First-principles data

Cd2AlBiO6 in R3 by HSE → E$_{f}$ -1.46 eV/atom
C$_{4}$H$_{6}$N$_{4}$O$_{3}$S$_{2}$ in #2, under 3 GPa by HISS → computed smallest direct gap 4.866 eV
CaTiPb$_{2}$O$_{6}$ in #99 by HSEsol → computed smallest direct gap 3.025 eV
InZr4SnN4 in Cm by r²SCAN → ⟨d⟩ from the Sn site to its 4 NNs 3.110 Å
Au$_{3}$SO$_{4}$F in #215 by MGGAC → electronic DOS in a window of about ±0.2 eV centered on the Fermi energy 0.296 states/eV per atom
N-Nb$_{2}$O$_{5}$, biaxially strained by +3% in the (100) plane by PET-OMAD-S (machine-learned potential) → volume 14.5 A^3/atom [experimental value: unstrained Nb2O5 (C2/c): volume 11.91 Å³/atom (diffraction)]
Bi$_{2}$O$_{2}$Se in #139, +1.5% uniaxial deformation along [100], cell otherwise fixed by GGA-PBEsol (remark: doubtful: the gap is so narrow that the bands may be inverted) → electron effective mass 0.15 m_e [experimental value: unstrained Bi2O2Se (tetragonal anti-ThCr2Si2 type, I4/mmm): electron mass 0.17 m_e (single crystal, in the basal plane, Shubnikov-de Haas)]
LaY4ScO9 in Cm by SevenNet-0 (machine-learned potential) → frequency of the lowest Γ-point optical mode (negative values denote imaginary frequencies) 51.10 1/cm
TaNbSSe$_{3}$ in #164, under 8 GPa by DFT-LDA → volume 18.1 A^3/atom
C$_{32}$H$_{34}$N$_{2}$O$_{2}$S$_{2}$ in #2 by r2SCANh → computed smallest direct gap 1.516 eV
rhombohedral perovskite KNbO$_{3}$, shear strain of +0.75% between the [11-20] and [1-100] directions by DFT-LDA → elastic strain energy 0.200 meV atom⁻¹, shear stress 0.638 GPa
Nb3NiO8 in Cm by HSE → E$_{f}$ -2.49 eV/atom
MgHg7S4Se4 in P3m1, -1.2% biaxial strain in the (11-20) plane by PET-OMat-S (machine-learned potential) → elastic strain energy 1.680 meV atom⁻¹, half-trace of the in-plane stress tensor (compression negative) -0.787 GPa
ScTa$_{5}$ in #189, under 1 GPa by HSEsol+SOC → computed E$_{gap}$ 0.00 eV
NpAsTe in P4/nmm by SevenNet-l3i5 (machine-learned potential) → E$_{f}$ -0.65 eV/atom
orthorhombic TiPd martensite, uniaxial strain ε = -0.5% along [001] by HSE → volume 15.3 A^3/atom [experimental value: unstrained TiPd (Pm-3m): volume 16.08 Å³/atom (diffraction)]
Ru$_{2}$Ta$_{2}$C$_{3}$ in #12 by GGA-PBEsol (remark: without LO-TO splitting) → highest phonon wavenumber at q = 0 (without LO–TO splitting) 720 1/cm
Al$_{2}$GeS in #122, under 6 GPa by HSE → ΔV/V$_{0}$ -7.195 %
C$_{10}$H$_{10}$Br$_{2}$O$_{2}$ in #9, under 2 GPa by HSE06+D3 → computed E$_{gap}$ 2.57 eV
Pd$_{2}$BiSbAs$_{2}$ in #4 by optPBE-vdW → electronic DOS in a window of about ±0.4 eV centered on the Fermi energy 0.418 states/eV per atom
Pb$_{4}$Zn$_{2}$Se$_{3}$Te$_{3}$ in #12, under 6 GPa by SOGGA → volume 24.5 A^3/atom
Ga3Sn5 in Pmmm by GGA-PBEsol (remark: doubtful: it relaxed to a cell whose proportions differ from the given one's by over 8%) → volume 23.3 A^3/atom
CuSbSe in #31 by r²SCAN → volume 21.4 A^3/atom
Sc$_{2}$TiIn in #123, constrained to the Sc$_{2}$ZrIn lattice by GGA-PBEsol → C$_{13}$ 53.85 GPa, C$_{33}$ 72.97 GPa, C$_{44}$ 66.55 GPa, Poisson's ratio from the Hill-averaged bulk and shear moduli 0.254, speed of sound (longitudinal, polycrystalline) 4.768 km s⁻¹, polycrystalline transverse sound velocity 2.739 km s⁻¹
ZrTa$_{2}$C$_{3}$ in #139 by DFT-LDA → electronic DOS in a window of about ±0.2 eV centered on the Fermi energy 0.308 states/eV per atom
W$_{3}$S$_{4}$Se$_{2}$ in #156 by LAK → computed E$_{gap}$ 1.05 eV
Zr$_{8}$Ag$_{4}$Zn$_{3}$Hg in #71 by GGA-PBEsol → E$_{f}$ -0.16 eV/atom
InGeP in #156, biaxially strained by +1.5% in the (0001) plane by PBEsol+D3(BJ) (remark: doubtful: the gap is so narrow that the bands may be crossed or inverted) → computed smallest direct gap 0.064 eV
VCr$_{2}$CoRh$_{4}$ in #139, under 6 GPa by SevenNet-0 (machine-learned potential) → volume 12.9 A^3/atom
La$_{2}$Lu$_{2}$Ge$_{2}$O in #139 by HSE → E$_{f}$ -1.53 eV/atom
HfTi$_{2}$Ga$_{4}$ in #71, under 16 GPa by r2SCAN+SOC → volume 14.8 A^3/atom
La$_{2}$Ni$_{4}$CuSi$_{3}$ in #115 by r²SCAN → volume 16.1 A^3/atom